First-principles data

Formula & Symmetry & Case & expt. & Method & Remark & Result \\
\hline
(11-20) trigonal MoSiC$_2$ surface & P3m1 & 6.2 Å thick & - & vdW-DF & - & electron work function 4.6 eV \\
monoclinic ordered GeS$_{0.5}$Te$_{0.5}$ & Pm & neutral S vacancy defect, supercell size: 32 atoms, reference: pure elements & - & vdW-DF-cx & doubtful: it includes the strain energy of another functional's geometry & E$_{form}$ 2.1 eV \\
Ru & - & neutral monovacancy, supercell size: 36 atoms, reference: pure elements & - & EAM (force field) & - & E$_{form}$ 2.2 eV \\
orthorhombic Cd3SSeTe (010) surface & Imm2, no. 44 & thickness t = 4.4 Å & - & DFT (PBE) & - & mean distance to the closest neighbouring atom 2.586 angstrom; geometric slab thickness excluding atomic radii 4.252 angstrom; shortest interatomic distance 2.473 angstrom \\
trigonal Cd$_3$Zn$_3$S$_4$Se$_2$ & P3m1 & Bi atom occupying a Cd lattice site (site 2 of 3), 1 of 9 replaced & - & DFT (PBEsol) & doubtful & substitutional energy 2.1 eV \\
δ-GaSe & P63mc & sheet, 2 layers & GaSe (phase not stated): electron affinity = 3.35 eV & SCAN & - & electron affinity (EA) 3.9 eV \\
Cu2STe & P4mm & sheet, 3 layers & - & PBE+D3(BJ) & - & energy of cleavage 0.9 J m⁻² \\
hexagonal TaTe$_2$ & P6$_3$/mmc & - & TaTe2 (C2/m): volume = 26.32 Å³/atom (diffraction) & PBE+D3(BJ) & - & volume 25 Å^3/atom \\